Task: estimate the PBE+D3(BJ) result for 1T-PtSe₂ [P3̄m1].
Answer: a-axis lattice constant 3.772 Å, c 4.829 Å, ρ 9.853 g cm⁻³, average nearest-neighbour interatomic distance 2.526 Å and average bond length from Pt to its 6 closest atoms 2.526 Å
When it is measured, a = 3.728, c = 5.081 Å (Cd(OH)2 type, 293 K, X-ray powder diffraction) and the density is 9.53 g/cm³.

Q: What does LDA give for a Ga dopant on a Sn site in tetragonal Sn₂CSi [P4̄m2] (1 of 16 replaced)?
A: The ΔE_sub is -0.23 eV.

Q: What does PBEsol give for Cd3F2BrCl3 [Fmm2]?
A: The ρ is 3.779 g cm⁻³, the average nearest-neighbour interatomic distance is 2.348 Å, the a-axis lattice constant is 8.453 Å, the lattice parameter b is 10.99 Å, the c is 10.63 Å and the average bond length from Br to its 3 closest atoms is 2.749 Å.

Q: What does PBE give for a (111)-oriented AuCu3-type YIn₃ surface [Pm3̄m] (10.5 Å thick film)?
A: The calculated bandgap energy is 0.00 eV.
In the lab, bulk YIn3 (Pm-3m) shows a band gap of 0 eV (a metal, no gap).

Q: What does PBEsol give for tetragonal TiCo [P4/mmm]?
A: The ρ is 7.016 g cm⁻³, the average nearest-neighbour interatomic distance is 2.542 Å, the average bond length from Ti to its 12 closest atoms is 2.672 Å and the average bond length from Co to its 12 closest atoms is 2.672 Å.

Task: estimate the HSE06 result for a N dopant on an O site (site 1 of 6) in orthorhombic Pb₃ZrTi₂O₉ [Pmm2] (x_N = 11.1%).
Answer: calculated widest DOS gap near the Fermi level E_F 1.472 eV, calculated E_LUMO − E_HOMO 0.517 eV, total spin moment per cell 1 μ_B and maximum local spin moment 0.543 μ_B

Q: What does PBEsol give for a (010)-oriented orthorhombic ordered Hf₀.₅Zr₀.₅C surface [Pmmn] (4.6 Å thick film)?
A: The DOS within ~0.2 eV of E_F is 0.130 states/eV per atom.

Task: estimate the PBEsol+D3 result for monoclinic AlCl₃ [C2/m].
Answer: E_f -1.69 eV per atom
Measurements on AlCl3 (C2/m) find a formation enthalpy of -704.3 kJ/mol (298.15 K, evaluated thermochemical table).